DFT results

Formula	Symmetry	System	experiment	Functional	Result
Li3AgCl4	R3m	-	-	DD-PBE0	calculated direct gap E_g,dir 6.048 eV
Cs2FCl	R-3m	-	-	HSE06	calculated direct gap E_g,dir 6.346 eV
beta-tellurium trioxide	-	at 4 GPa	-	sX-LDA	calculated direct gap E_g,dir 3.024 eV
In3GaAl2N6	P3m1	+1.2% biaxial strain in the (0001) plane	-	DD-r2SCANH	calculated direct gap E_g,dir 1.996 eV
CdZn2S2Se	I-4m2	at 3 GPa	-	HSE06	calculated direct gap E_g,dir 2.587 eV
Na2CdZnF6	Fm-3m	-	-	PBEsol	calculated direct gap E_g,dir 2.677 eV
SrCu2O2	I41/amd	+1% uniaxial strain along [001]	SrCu2O2 (I41/amd): optical gap 3.34 eV (at an unstated temperature, by spectroscopic ellipsometry, on a polycrystal)	optB86b-vdW	calculated direct gap E_g,dir 1.825 eV
CsGeSbI6	P312	-	-	HSE06	calculated direct gap E_g,dir 3.101 eV
BaSrGe	F-43m	-	-	LC-ωPBE	calculated direct gap E_g,dir 4.554 eV
Cd2Si3GeO10	P-1	-	-	TASK	calculated direct gap E_g,dir 4.963 eV
silver metaphosphate (AgPO3)	C2/m	on the lattice of AgAsO3	-	HSE06	calculated direct gap E_g,dir 2.229 eV
InAl3P3N	P3m1	-	-	HSE06	calculated direct gap E_g,dir 0.275 eV
Ga3NP2	Imm2	+0.8% biaxial strain in the (001) plane	-	B1WC	calculated direct gap E_g,dir 1.216 eV
NaIn3P2Se2	P-4m2	-	-	HSE06	calculated direct gap E_g,dir 1.576 eV
Ga2Al3P5	I-4m2	-	-	HISS	calculated direct gap E_g,dir 2.618 eV
silicon phosphide (SiP)	R-3m	+1% biaxial strain in the (0001) plane	unstrained SiP (Cmc21): band gap 1.71 eV	rev-vdW-DF2	calculated direct gap E_g,dir 1.660 eV
dichlorodifluoromethane (CCl2F2)	Fdd2	-	-	DD-r2SCANH	calculated direct gap E_g,dir 10.34 eV
α-zinc diphosphide	-	-	smallest direct gap 2.46 eV (at an unstated temperature)	DD-r2SCANH	calculated direct gap E_g,dir 2.359 eV
Sc2Ti4O11	C2/m	-	-	AM05	calculated direct gap E_g,dir 2.713 eV
CuPt-ordered InAlP2	R3m	-3% biaxial strain in the (0001) plane	Al0.5In0.5P (alloy, F-43m): smallest direct gap 2.69 eV (film, 5 K)	r2SCAN	calculated direct gap E_g,dir 2.013 eV
zinc-blende ZnO	-	-	band gap 3.27 eV (zinc blende)	HSE12	calculated direct gap E_g,dir 2.875 eV
RbAgZnO2	I4mm	on the lattice of RbKZnO2	-	r2SCAN+D3(BJ)	calculated direct gap E_g,dir 0.489 eV
Cu3PS4	Pmn21	+1.6% biaxial strain in the (001) plane	-	B3PW91	calculated direct gap E_g,dir 2.576 eV
Ca2Ag2SeTeF2	P4mm	-	-	HISS	calculated direct gap E_g,dir 2.177 eV
SrGeNb2O8	C2/m	-1% biaxial strain in the (001) plane	-	HSE06	calculated direct gap E_g,dir 5.903 eV; strain energy 1.249 meV atom⁻¹; mean biaxial stress (tension positive) -1.300 GPa
CsKMg2As2	P4mm	on the lattice of CsKMg2P2	-	HSE06	calculated direct gap E_g,dir 2.045 eV
gallium(III) sulfide (Ga2S3)	R-3c	-	Ga2S3 (Cc): band gap 3.2 eV	GW (G0W0@r2SCAN)	calculated direct gap E_g,dir 1.895 eV
insoluble anhydrite (calcium sulfate)	-	-0.8% uniaxial strain along [100]	-	r2SCAN	calculated direct gap E_g,dir 7.449 eV
Hg2Zn3S3Se2	R3m	-	-	AM05	calculated direct gap E_g,dir 0.149 eV
Pb6S5Se	P-3m1	-	-	TASK	calculated direct gap E_g,dir 1.479 eV
cubic boron phosphide	-	-3.6% biaxial strain in the (111) plane, other dimensions held	BP (F-43m): smallest direct gap 4.25 eV (film, photo- and electroreflectance)	PBEsol+D3(BJ)	calculated direct gap E_g,dir 2.913 eV
magnesium telluride (MgTe)	R-3m	-2% uniaxial strain along [11-20]	unstrained MgTe (F-43m): band gap 3.5 eV (quoted in the Experimental column of Table 1)	HSE06+D3	calculated direct gap E_g,dir 3.065 eV; strain energy 1.543 meV atom⁻¹; axial stress under uniaxial loading (tensile positive) -0.732 GPa